Simulation summary

rhombohedral Cs3RbLi2In2Br12 (#160) by PET-MAD-S 1.6 (machine-learned potential) (remark: without LO-TO splitting) => highest-frequency Γ mode without LO–TO splitting 283 1/cm
tetragonal Zn3PbSn2P6 (#115) by DFT-PBE (remark: without LO-TO splitting) => highest-frequency Γ mode without LO–TO splitting 339 1/cm
1T-titanium diselenide (#164) by r²SCAN+rVV10 (remark: without LO-TO splitting) => highest-frequency Γ mode without LO–TO splitting 304 1/cm
trigonal PbCd2SSe2 (#164), +1.2% equibiaxial strain in (0001) by WC (remark: without LO-TO splitting) => highest-frequency Γ mode without LO–TO splitting 213 1/cm
cubic Ge3C5 (#215) by PET-OMat-S (machine-learned potential) (remark: without LO-TO splitting) => highest-frequency Γ mode without LO–TO splitting 839 1/cm
monoclinic TiRuO4 (#14) by MACE-MPA-0 (machine-learned potential) (remark: without LO-TO splitting) => highest-frequency Γ mode without LO–TO splitting 609 1/cm
hexagonal NbAl5 (#182) by PET-OMat-S (machine-learned potential) (remark: without LO-TO splitting) => highest-frequency Γ mode without LO–TO splitting 346 1/cm
gallium antimonide by DFT-PBEsol (remark: without LO-TO splitting) => highest-frequency Γ mode without LO–TO splitting 220 1/cm; vs experiment: highest zone-centre phonon = 225.6 cm⁻¹ (zinc blende, Raman scattering)
rhombohedral Rb4CdAsP (#160) by DFT (r2SCAN) (remark: without LO-TO splitting) => highest-frequency Γ mode without LO–TO splitting 331 1/cm
Co2Ni3Al5 (Cmmm) by PET-OMat-S (machine-learned potential) (remark: without LO-TO splitting) => highest-frequency Γ mode without LO–TO splitting 361 1/cm
hcp Ni (P63/mmc), -2.4% biaxial strain in the (11-20) plane by DFT-PBEsol (remark: without LO-TO splitting) => highest-frequency Γ mode without LO–TO splitting 332 1/cm
w-BN (P63mc), -2.4% biaxial strain in the (0001) plane by DFT-PBE (remark: without LO-TO splitting) => highest-frequency Γ mode without LO–TO splitting 1144 1/cm; vs experiment: unstrained BN (hexagonal, P63/mmc): highest zone-centre phonon = 1370 cm⁻¹ (Lorentz oscillator parameters from literature infrared data)
rhombohedral ScAlN2 (#166), +2% equibiaxial strain in (11-20) by DFT-PBE (remark: without LO-TO splitting) => highest-frequency Γ mode without LO–TO splitting 643 1/cm
trigonal CSi7 (#156) by DFT-PBEsol (remark: without LO-TO splitting) => highest-frequency Γ mode without LO–TO splitting 711 1/cm
trigonal AuScTe2 (#164) by PET-OMat-S (machine-learned potential) (remark: without LO-TO splitting) => highest-frequency Γ mode without LO–TO splitting 187 1/cm
rhombohedral Cd5S3Te2 (#160) by DFT (r2SCAN) (remark: without LO-TO splitting) => highest-frequency Γ mode without LO–TO splitting 287 1/cm